* calcium thiosilicate (Ca₂SiS₄) [Ama2]: HSE06 hybrid DFT a 9.468 Å, b-axis lattice constant 9.876 Å, c 6.836 Å
* intermetallic Ti₅Pt₃ [P4̄m2]: r2SCAN meta-GGA a 4.960 Å, c 5.064 Å
* CuAu-type NiPt, substitutional Cd on the Pt site (CdPt), x_Cd = 12.5%: DFT (PBEsol) a 2.700 Å, c 3.569 Å, mean dopant–neighbour distance over the 12 closest atoms 2.676 Å, volumetric strain based on volume per atom 1.424 %
* ScZrSi (scandium zirconium silicide) [P6̄2m]: r2SCAN meta-GGA a 7.355 Å, c 3.772 Å
* intermetallic HfRhPtZn [I4̄m2], substitutional Ga on the Pt site (GaPt), substituted fraction x = 1/8: r2SCAN meta-GGA a 4.100 Å, c 7.407 Å, mean dopant–neighbour distance over the 12 closest atoms 2.807 Å, volumetric strain based on volume per atom 0.145 %
* ordered PtS₁.₅Se₀.₅, isolated sheet: HSE06 hybrid DFT a 3.559 Å, b-axis lattice constant 12.32 Å, thickness d from the bottommost to the topmost atom 2.893 Å
* Y₂Co₃Ge (yttrium cobalt germanide) [R3̄m]: r2SCAN meta-GGA a 5.246 Å, c 11.68 Å
* ordered Y₃Sc₀.₅Ga₀.₅N₄ [R3̄m], substitutional Si on the N site (SiN) (site 2 of 4), substituted fraction x = 1/24: r2SCAN meta-GGA a 3.413 Å, c 66.19 Å, mean dopant–neighbour distance over the 6 closest atoms 2.646 Å, volumetric strain based on volume per atom 2.546 %
* NaAlPH [Cmc2₁]: r2SCAN meta-GGA a 3.853 Å, b-axis lattice constant 6.671 Å, c 10.72 Å, theoretical density 1.976 g/cm^3, mean NN distance 2.017 Å, mean nearest-neighbor distance d_NN(Al) 1.662 Å
* Hf5Zr3C8 [P3m1], V substituting for Zr (site 2 of 3), 1 in 9: r2SCAN meta-GGA a 3.320 Å, c 20.93 Å, mean dopant–neighbour distance over the 6 closest atoms 2.200 Å, volumetric strain based on volume per atom -1.366 %
* orthorhombic CaVO3 [Pnma]: r2SCAN meta-GGA a 5.327 Å, b-axis lattice constant 7.498 Å, c 5.291 Å, theoretical density 4.369 g/cm^3, mean NN distance 1.999 Å, minimum interatomic distance 1.899 Å; vs experiment: b = 7.543 Å (orthorhombic GdFeO3-type perovskite, four-axes X-ray diffraction, on the paper's own axes), density 4.291 g/cm³ (perovskite type, X-ray cell volume)
* intermetallic RuInSn [P4/mbm]: DFT (PBEsol) a 6.358 Å, c 5.879 Å, theoretical density 9.352 g/cm^3, mean NN distance 2.742 Å, mean bond length at the Ru site for 10-fold coordination 2.790 Å